Task: estimate the BEEF-vdW result for Ir substituting for Fe (3-fold site) in Fe2SnBiO6 (space group R3) (1 in 8) (remark: not the ground state).
Answer: density of states N(E) averaged over approximately E_F ± 0.4 eV 0.374 states/eV per atom, spin polarization near E_F -92.18 %, net spin magnetic moment per cell 31 Bohr magnetons and largest atomic spin magnetic moment 3.832 Bohr magnetons

Q: What does hybrid DFT (HSE06) give for a neutral Al-on-Ag antisite (site 2 of 2) in Ag3ZnAl6 (space group P-3m1) (40-atom cell, from the pure elements) (remark: doubtful: it includes the strain energy of another functional's geometry)?
A: The formation enthalpy is 0.54 eV.

Q: What does PBE0 give for the point defect Be_{Hg} in tiemannite (mercury selenide) (1-in-16 replacement)?
A: The computed maximum gap around the Fermi energy is 0.620 eV and the computed energy gap between occupied and unoccupied states is 0.620 eV.
When undoped HgSe (F-43m) is measured, the band gap is 0.0 eV (zero-gap material).

Q: What does hybrid DFT (HSE06) give for CaZrO3 (space group R3c) (remark: doubtful: it includes the strain energy of another functional's geometry)?
A: The formation enthalpy is -3.47 eV per atom.
In experiments on CaZrO3 (Pnma), the formation enthalpy is -1776 kJ/mol (powder, 298.15 K, hydrofluoric acid solution calorimetry).

Task: estimate the DFT (LDA) result for Hf substituting for Cr in rock-salt CrN (space group Fm-3m) (6.25% Hf) (remark: not the ground state).
Answer: density of states N(E) averaged over approximately E_F ± 0.4 eV 0.997 states/eV per atom, spin polarization near E_F 33.86 %, net spin magnetic moment per cell 20.75 Bohr magnetons and largest atomic spin magnetic moment 1.329 Bohr magnetons

Q: What does DFT (r2SCAN) give for Ru6V5Si (space group Cmmm)?
A: The atomic volume is 13.1 Å³ per atom.

Q: What does DFT (r2SCAN) give for the (1 0 1) face of IrRu2Si3 (space group P4/mmm) (film 8.4 angstroms in thickness)?
A: The mean nearest-neighbour distance is 2.422 angstrom, the film thickness measured between the outermost atomic centers is 7.533 angstrom and the minimum distance between any two atoms is 2.334 angstrom.

Q: What does hybrid DFT (HSE06) give for the (1 1 0) face of ordered MgSe0.5Te0.5 (space group I-42d) (film 13.1 angstroms in thickness)?
A: The computed bandgap is 3.38 eV.